DFT results

[PBEsol] LaCaNO [R3m, no. 160] (remark: without LO-TO splitting): highest zone-center phonon = 480 cm⁻¹
[optB88-vdW] Ta2Si (tantalum silicide) [I4/mcm, no. 140], +2.4% isotropic strain within the (110) plane (remark: without LO-TO splitting): highest zone-center phonon = 401 cm⁻¹
[GFN1-xTB (tight binding)] hexagonal diamond (C) (remark: without LO-TO splitting): highest zone-center phonon = 1330 cm⁻¹; vs experimental value: C (diamond, Fd-3m): highest zone-centre phonon 1332 cm⁻¹ (single crystal, T2g, Raman)
[PBEsol] BaSb2O6 [P4/mmm, no. 123], -2% isotropic strain within the (001) plane (remark: without LO-TO splitting): highest zone-center phonon = 880 cm⁻¹
[r2SCAN] LaAgSi (lanthanum silver silicide) [I41md, no. 109] (remark: without LO-TO splitting): highest zone-center phonon = 288 cm⁻¹
[MACE-MPA-0 (machine-learned potential)] Sc2PSb [P4/mmm, no. 123] (remark: without LO-TO splitting): highest zone-center phonon = 276 cm⁻¹
[HISS] Mn3Si (manganese silicide) [Pm-3n, no. 223], lattice parameters set to Mo3Si values (remark: doubtful; without LO-TO splitting): highest zone-center phonon = 425 cm⁻¹
[HSE06] AlB3P2As2 [P3m1] (remark: without LO-TO splitting): highest zone-center phonon = 769 cm⁻¹
[r2SCAN+D3(BJ)-ATM] spinel Ga2ZnO4 [Fd-3m, no. 227], -0.5% [111] uniaxial strain (remark: without LO-TO splitting): highest zone-center phonon = 717 cm⁻¹; vs experimental value: unstrained Ga2ZnO4 (Fd-3m): highest zone-centre phonon 706 cm⁻¹ (powder, Raman)
[PET-MAD-S 1.6 (machine-learned potential)] MgGa2PbN4 [Pmm2] (remark: without LO-TO splitting): highest zone-center phonon = 670 cm⁻¹
[PET-MAD-S 1.6 (machine-learned potential)] Cs2SrF4 [I4/mmm], at 1 GPa (remark: without LO-TO splitting): highest zone-center phonon = 391 cm⁻¹
[r2SCAN] HgZnSeTe [P3m1] (remark: without LO-TO splitting): highest zone-center phonon = 220 cm⁻¹
[HSE06] intermetallic La2ScGa2 [Immm, no. 71] (remark: without LO-TO splitting): highest zone-center phonon = 203 cm⁻¹
[PBEsol] intermetallic Mo2CuAl [P4/mmm, no. 123], lattice parameters set to Ti2CuAl values (remark: without LO-TO splitting): highest zone-center phonon = 353 cm⁻¹
[r2SCAN] MgRh5 [P-62m], +1% biaxial strain in the (0001) plane (remark: without LO-TO splitting): highest zone-center phonon = 305 cm⁻¹
[PET-OMat-S (machine-learned potential)] TiPdTe4 (titanium palladium telluride) [P-3m1, no. 164] (remark: without LO-TO splitting): highest zone-center phonon = 242 cm⁻¹
[PBEsol] AgCd2BO4 [I-42m], on the lattice of AgZn2BO4 (remark: without LO-TO splitting): highest zone-center phonon = 1053 cm⁻¹
[PBEsol] VPdGeSi [Pmn21], on the lattice of HfPdGeSi (remark: without LO-TO splitting): highest zone-center phonon = 288 cm⁻¹
[r2SCAN] CsSrF3 (cesium strontium fluoride) [R-3c, no. 167] (remark: without LO-TO splitting): highest zone-center phonon = 428 cm⁻¹
[PET-OMat-S (machine-learned potential)] MoWSi2C4 [P3m1, no. 156] (remark: without LO-TO splitting): highest zone-center phonon = 787 cm⁻¹
[PET-OMat-S (machine-learned potential)] MgPb2SnSe4 [C2/m], at 1 GPa (remark: without LO-TO splitting): highest zone-center phonon = 191 cm⁻¹
[rVV10] Pb2TiF8 (lead titanium fluoride) [C2/m, no. 12], lattice parameters set to Sn2TiF8 values (remark: without LO-TO splitting): highest zone-center phonon = 596 cm⁻¹
[r2SCAN] LuBiO4 (lutetium bismuth oxide) [C2/c, no. 15] (remark: without LO-TO splitting): highest zone-center phonon = 642 cm⁻¹
[PET-OMat-S (machine-learned potential)] Ti3AuN [Pm-3m], +3% biaxial strain in the (001) plane (remark: without LO-TO splitting): highest zone-center phonon = 680 cm⁻¹